Computed values

Crystal & Space group & System & measured & Method & Remark & Result \\
\hline
ZrTiO4 & #12 & - & ZrTiO4 (alloy, Pbcn): formation enthalpy -2024 kJ/mol (298.15 K, oxide-melt solution calorimetry) & DFT (PBEsol) & - & formation energy from the elements -3.30 eV atom⁻¹ \\
CrB-type NbB(001) surface & #63 & 9.5-Å-thick slab & - & DFT (PBE) & - & density of states within about 0.2 eV of the Fermi energy 0.309 states/eV per atom \\
SnSiO4 & P21/c & - & - & DFT (PBEsol) & - & shortest interatomic distance 1.743 Å \\
HfO2 & - & (001) film, about 8 Å thick & - & HSE06@PBE & - & ionization potential 6.47 eV \\
In3AlO6 & R3 & Zr substituting for Al, 1 in 4 & - & DFT (PBE) & doubtful & energy of substitution -0.76 eV \\
ZrHfSi2 & #11 & Ga(Si) defect (next to 3 Hf, 2 Si and 4 Zr), site fraction 1/16 & - & DFT (r2SCAN) & - & density of states within about 0.4 eV of the Fermi energy 0.277 states/eV per atom \\
Ta2NbN3 & #190 & - & - & DFT (r2SCAN) & - & density of states within about 0.4 eV of the Fermi energy 0.104 states/eV per atom \\
beta-BaZn2As2 & I4/mmm & (101) surface, 3.9 Å film & - & PET-MAD-S 1.6 (machine-learned potential) & - & E_surf 0.60 J/m^2 \\
Li2Ag2SO & Immm & - & - & SevenNet-0 (machine-learned potential) & - & K_0 47 GPa \\
Mg2Ni(101) surface & #140 & 9.9-Å-thick slab & - & DFT (LDA) & - & E_surf 1.25 J/m^2 \\
LaYO3(11-20) surface & #156 & 7.6-Å-thick slab & - & HSE06@PBE & - & calculated energy gap 4.27 eV \\
InGaAl2N4 & #6 & Mg(Ga) defect, site fraction 1/4 & - & DFT (PBEsol) & - & calculated maximum bandgap in the neighbourhood of the Fermi energy 1.758 eV; calculated gap between the highest occupied and lowest unoccupied levels 0.000 eV \\
Cd2PI(11-20) surface & #160 & 8.7-Å-thick slab & - & DFT (LDA) & doubtful: it includes the strain energy of another functional's geometry & E_surf 0.40 J/m^2 \\
InAlP2 & #8 & - & - & DFT (r2SCAN) & doubtful & electron effective mass m* 0.36 mₑ \\
Sc2GaAlO6 & #8 & neutral v(Sc) defect (6-fold site), 30-site supercell & - & DFT (PBEsol) & - & calculated maximum bandgap in the neighbourhood of the Fermi energy 3.280 eV; calculated gap between the highest occupied and lowest unoccupied levels 0.129 eV \\
W4SeS7 & #8 & P(S) defect (site 5 of 7), dopant: P, 7.14% & - & PBE+D3(BJ) & - & cell parameter a 24.72 Å; lattice parameter b 3.180 Å; c 5.505 Å; mean dopant–neighbour distance over the 3 closest atoms 2.421 Å; change in cell volume per atom -0.826 % \\
In4AlP2As3(100) surface & #119 & 8.4-Å-thick slab & - & PBE+D3 & - & ionization potential 5.05 eV \\
AuCu3-type LaPd3(111) surface & - & 12.2-Å-thick slab & - & DFT (LDA) & - & E_vac − E_F 4.00 eV \\
ZrTiNbN3(010) surface & #44 & 4.4-Å-thick slab & - & DFT (PBEsol) & - & E_surf 1.49 J/m^2 \\
In3NAs2 & P3m1 & - & - & DFT (PBEsol) & - & density of states within about 0.4 eV of the Fermi energy 0.136 states/eV per atom \\
NaLiNb2O6 & #146 & - & - & SevenNet-l3i5 (machine-learned potential) & - & formation energy referenced to the R-3 phases of LiNbO3 and NaNbO3 7.515 meV atom⁻¹ \\
TiMoAl4 & #12 & - & - & PET-OMAD-S (machine-learned potential) & without LO-TO splitting & maximum zone-center phonon frequency (no LO-TO splitting) 419 1/cm \\
NaLaO2 & R-3m & (11-20) surface, 7.2 Å film & - & SCAN & doubtful: it includes the strain energy of another functional's geometry & E_surf 1.07 J/m^2 \\
TiSi4C5 & #8 & - & - & DFT (LDA) & - & average volume per atom 10.7 A^3/atom \\
hcp Ru & P63/mmc & - & volume 13.57 Å³/atom (diffraction) & RPBE & - & average volume per atom 14.0 A^3/atom \\
MgAl3 & #65 & Zn(Al) defect (next to 8 Al and 4 Mg), site fraction 1/24 & - & DFT (PBEsol) & - & density of states within about 0.4 eV of the Fermi energy 0.361 states/eV per atom \\
In2SbBi & P21/m & (010) surface, 7.2 Å film & - & DFT (LDA) & doubtful: it includes the strain energy of another functional's geometry & E_surf 0.56 J/m^2 \\
rutile MoO2 & #136 & - & volume 11.02 Å³/atom (diffraction) & DFT (PBE) & - & average volume per atom 11.6 A^3/atom \\
Zn4Sn3GeO12 & #8 & - & - & DFT (PBE) & - & average distance from Ge to its 4 nearest neighbors 1.775 Å; average distance from Sn to its 4 nearest neighbors 1.961 Å \\
Pb5S4Se & C2/m & neutral S vacancy (site 1 of 2), 30-atom cell, from the pure elements & - & DFT (PBEsol) & - & E_f 2.10 eV \\
In2GaSe3 & #8 & - & - & HSE06@PBE & - & calculated direct band gap 0.953 eV \\
LaTe3 & - & Sb(Te) defect (4-fold site) in a sheet, site fraction 1/24 & - & DFT (r2SCAN) & - & density of states within about 0.4 eV of the Fermi energy 0.639 states/eV per atom \\